At the PET-OMAD-S (machine-learned potential) level, cubic columbium carbide shows a V/N of 11.0 Å^3/atom. In the lab, it shows a volume of 11.16 Å³/atom (diffraction).
According to GGA-PBEsol, TiPb3O6 (P4/mmm) has a V/N of 13.6 Å^3/atom.
At the PBE+D4 level, TlAlP2 (R3m) shows a V/N of 23.6 Å^3/atom.
At the GGA-PBEsol level, TiCoNi2Al2 (P3m1) shows a V/N of 12.1 Å^3/atom.
At the SevenNet-0 (machine-learned potential) level, InGa3Al2As6 (P3m1) shows a V/N of 24.6 Å^3/atom.
At the GFN1-xTB (tight binding) level, tungsten triselenide (P-421m) (+0.8% isotropic strain within the (001) plane) (remark: doubtful: it relaxed to a cell whose proportions differ from the given one's by over 8%) shows a V/N of 33.3 Å^3/atom.
At the rev-vdW-DF2 level, Sb2Se2Te (R-3m) shows a V/N of 28.8 Å^3/atom. In experiments on Sb2Se2Te (R3m), the volume is 28.79 Å³/atom (diffraction).
According to r²SCAN, Pb3Cd3S2Se4 (P4mm) (+1.6% biaxial strain in the (110) plane) has a V/N of 26.3 Å^3/atom.
According to GGA-PBE, Ru2CoPtSi8 (P2/m) has a V/N of 15.0 Å^3/atom.
According to GGA-PBE, rock-salt scandium(III) nitride ([001] axis strained uniaxially by +1%) has a V/N of 11.5 Å^3/atom. Experiment gives unstrained ScN (Fm-3m) a volume of 10.94 Å³/atom (diffraction).
According to r²SCAN, WC-type NbN (P-6m2) (+0.5% biaxial strain in the (0001) plane) has a V/N of 10.9 Å^3/atom. As measured, unstrained NbN (P-6m2) has a volume of 10.44 Å³/atom (diffraction).
At the GGA-PBE level, ordered CdS0.75Se0.25 (Amm2) ([010] axis strained uniaxially by -1.5%) shows a V/N of 26.9 Å^3/atom.
According to GGA-PBEsol, AgCu2Al (P3m1) (at 7.5 GPa) has a V/N of 12.9 Å^3/atom.
At the PET-OMAD-S (machine-learned potential) level, InGaAs2N4 (P3m1) shows a V/N of 13.7 Å^3/atom.
According to Tersoff (force field), ordered Si0.5Ge0.5 (Cm) (under an applied pressure of 1 GPa) has a V/N of 22.1 Å^3/atom.
According to GGA-PBEsol, CuH2 (P42/mnm) has a V/N of 7.5 Å^3/atom.
According to PET-OMAD-S (machine-learned potential), ordered Al0.5Ga0.5P (P-4m2) has a V/N of 20.3 Å^3/atom.
At the GGA-PBE level, ordered Ge0.2Si0.8 (R-3m) shows a V/N of 21.0 Å^3/atom.
At the WC level, MnP-type palladium monosilicide (Pnma) shows a V/N of 14.7 Å^3/atom. Experiment gives PdSi (Pnma) a volume of 14.51 Å³/atom (diffraction).
According to CHGNet 0.3.0 (machine-learned potential), Ba2TiZrO6 (P4/mmm) has a V/N of 14.3 Å^3/atom.
According to GGA-PBEsol, Pb2AsTaO6 (Pmm2) has a V/N of 14.3 Å^3/atom.
At the SevenNet-l3i5+D3(BJ) (machine-learned potential) level, LiNbO3-type lithium metatantalate shows a V/N of 10.6 Å^3/atom. Experiment gives it a volume of 10.56 Å³/atom (diffraction).
According to DFT-LDA, ferruccite (sodium borofluoride) (Cmcm) (+2% isotropic strain within the (001) plane) has a V/N of 10.9 Å^3/atom. Experimentally, unstrained NaBF4 (Cmcm) has a volume of 12.11 Å³/atom (diffraction).
At the DFT-LDA level, NiCu5 (C2/m) shows a V/N of 10.8 Å^3/atom.